Formula  Space group  System  lab value  Functional  Remark  Result
ScAl2N3  Cmc21  (310) surface  -  r²SCAN  -  surface energy γ 2.03 J/m2
NiSe2  P-1  -  NiSe2 (Pa-3): volume = 17.67 Å³/atom (diffraction)  r2SCAN+rVV10  -  volume per atom 18.3 Å³ per atom
lanthanum oxide iodide  P4/nmm  -  -  r2SCAN+D4  -  crystallographic density Dx 5.83 g/cm^3; E_compound − E_competing phases -180 meV per atom
KNdTe4  P4/nbm  face: (0 0 1)  -  a learned potential, on slabs that it relaxed and DFT didn't  -  mean surface energy γ of the equilibrium morphology (slabs relaxed by ML force field, not by DFT) 0.49 J/m2; fractional contribution of the dominant facet family to the Wulff surface area, using MLFF-relaxed rather than DFT-relaxed slabs 38 %; Wulff shape flatness (MLIP-relaxed slabs, no DFT relaxation) 1.47; equilibrium crystal shape (ECS) elongation from MLFF-relaxed slabs without DFT relaxation 1; equilibrium morphology sphericity (slabs optimised by ML potential, not by DFT) 0.94; {001} contribution to the surface area of the equilibrium crystal shape (ECS), from slabs optimized with an ML potential rather than DFT 23 %
Ba5Nb2O9(O2)  Cm  -  -  r2SCANh  -  volume per atom 15.8 Å³ per atom
NdNiRuAs2  P4/nmm  (112) facet  -  RPBE  -  carbon adsorption energy calculated with the RPBE functional 1.31 eV; oxygen adsorption energy calculated with the RPBE functional -0.52 eV; DFT-RPBE ΔΔE_ads(C − O) 1.83 eV
SrPdF4  I4/mcm  -  -  r²SCAN  -  enthalpy of formation -2.84 eV atom⁻¹
NbVO2F6  Amm2  -  -  HSE  -  theoretical direct band gap 3.91 eV
SrOsO5  Pbcm  -  -  r2SCAN+rVV10  -  crystallographic density Dx 5.92 g/cm^3; E_compound − E_competing phases 34 meV per atom; cohesive energy per atom 5.26 eV atom⁻¹
Li2ThTe3  R-3  H_i center  -  r2SCAN+rVV10, against HSE06's band edges  -  donor ionization energy ΔED from the conduction band edge 1.16 eV; Hi acceptor level above the VBM 0.80 eV; ionisation energy of the defect's deepest level with respect to the closer band edge 0.80 eV
HfZr2O3  P-62m  -  -  r²SCAN  -  enthalpy of formation -2.88 eV atom⁻¹
tetragonal yttrium orthophosphate  -  -  -  DD-r2SCANH with spin-orbit coupling  -  offset of the lowest direct gap above the band gap computed with DD-r²SCANH 0.16 eV
Ba2PCl  Fd-3m  -  -  r2SCAN+rVV10  -  enthalpy of formation -2.00 eV atom⁻¹
H|Ge1Si1|H at −2.5% strain with 22×10¹² electrons per cm²  -  -  -  VASP (PBE, rigid bands)  -  electric-field-induced band gap shift 62 meV; gate voltage Vg 3.07 V; capacitance equivalent thickness 1.63 nm
TiCuGe2  P4/nmm  (112) facet  -  RPBE  -  nitrogen adsorption energy calculated with the RPBE functional -0.10 eV
CrBrClF  P-1  -  -  r2SCAN+rVV10  the magnetic order is undecided  net magnetization 0.75 μB per atom
H–Si–Si–NH2 dimers at −0.5% strain  -  -  -  GGA-PBE  -  ΔE(strain + steric) 0.06 eV per dimer; ionization energy 4.06 eV
NiBe2  I4/mmm  (001) facet, non-spin-polarized  -  GGA-PBE  -  WF 3.64 eV
Y2PtGa  Amm2  H_i center  -  r²SCAN  -  binding energy of a single interstitial H atom 0.57 eV; ΔV on adding one H atom -0.2 Å3; change in total magnetic moment of the cell on adding one H atom 0.00 μ_B
cupric sulfide  F-43m  (210) facet  -  r²SCAN  -  WF 5.84 eV
Si7P6S2  P2/m  -  -  r²SCAN  -  theoretical direct band gap 1.12 eV
Nb5Sn3Ge  P63/mcm  interstitial O  -  r²SCAN  -  binding energy of a single interstitial O atom 1.54 eV; ΔV on adding one O atom 12.4 Å3; change in total magnetic moment of the cell on adding one O atom 0.00 μ_B
bismuth selenide iodide  P3m1  -  BiSeI (Pnma): formation enthalpy = -103 kJ/mol (at 298 K, by electromotive force measurements)  r2SCAN+rVV10  -  enthalpy of formation -0.48 eV atom⁻¹
Ca2ScNbO6  R3  element: O, temperature: 1200, vacancies: 2  -  PET-MAD, by classical dynamics  an upper limit  base-10 logarithm of the oxygen tracer diffusivity D* (or its upper bound) at 1200 K and 2% vacancies on the O sublattice, by MD using a universal MLIP -6.34 cm²/s; log10 partial ionic conductivity of oxygen at 1200 K with 2% of O sites unoccupied (MD with a universal ML force field, value or upper bound) -1.17 S/cm